When AgBiI4 (alloy, Fd-3m) is measured, the smallest direct gap is 1.8 eV (film, UV-vis absorption). At the r²SCAN+rVV10 level, orthorhombic silver bismuth tetraiodide in Imma (+4.5% shear, axes [100] and [001]) shows a calculated smallest valence-to-conduction band gap at the same k-point of 1.512 eV.
When NaCrSe2 (R-3m) is measured, the saturation moment per atom is 0.75 μB (single crystal, in a saturating field, 2 K, SQUID magnetometry). According to revPBE, rhombohedral sodium chromium selenide (NaCrSe2) in R-3m has a magnetization M of 0.75 Bohr magnetons per atom.
According to PBE, In2GaAlSb4 in R3m has a G_H of 22.68 GPa, an E_Hill of 57.46 GPa, an elastic constant C11 of 74.17 GPa, an elastic constant C12 of 26.51 GPa, an elastic constant C13 of 21.58 GPa and an elastic constant C33 of 81.71 GPa.
At the PBEsol level, tetragonal lanthanum iron aluminum oxide (La3FeAl2O9) in P4/mmm ((001) biaxial strain, ε = +2.4%) shows a lattice parameter a of 3.863 Å, a c of 11.20 Å, a D_calc of 6.662 g/cc, a mean NN distance of 2.052 Å, a shortest Al–neighbor distance in the first coordination shell of 1.846 Å and a longest Al–X distance (X = first-shell neighbor) of 1.932 Å.
At the LDA level, VWCrN3 in P3m1 (on the lattice of TaWCrN3) (remark: doubtful: the result may owe much to the strain of another method's geometry) shows a spin polarization P close to the Fermi level of 72.26 % and a highest spin magnetic moment among all atomic sites of 1.493 μ_B.
At the MS2 level, monoclinic molybdenum vanadium oxide (MoV3O8) in C2/m shows an electronic density of states near the Fermi level (within about 0.4 eV) of 0.329 states/eV per atom, a spin polarization P close to the Fermi level of 91.51 % and a highest spin magnetic moment among all atomic sites of 1.523 μ_B.
At the PBEsol level, Sr2ZrHfO6 in P4mm shows a D_calc of 6.406 g/cc, a mean NN distance of 2.165 Å, a lattice parameter a of 4.107 Å, a c of 8.314 Å and a shortest Zr–X distance (X any atom) of 2.020 Å.
Experimentally, unstrained NbBr4 (C2/m) has a volume of 28.93 Å³/atom (298 K, diffraction). According to r²SCAN+D3(BJ), monoclinic niobium tetrabromide in C2/m ((100) biaxial strain, ε = +1.5%) has a mean atomic volume of 29.3 Å³ per atom.
At the PBE level, monoclinic La2SO6 in C2/c ((010) biaxial strain, ε = +1.6%) shows an effective mass of electrons of 2.18 m_e.
At the PBE0 level, cubic ordered Ba0.5Ca0.5TiO3 in Fm-3m ((111) biaxial strain, ε = +1.5%) shows a calculated band gap of 3.84 eV.
At the PBE level, orthorhombic cobalt silver arsenide (Co2Ag2As) in Cccm shows a magnetization M of 0.00 Bohr magnetons per atom.
At the r2SCAN level, a sheet of CuSnO2 shows a softest optical mode frequency at q = 0 (negative if unstable) of 159.3 cm^-1.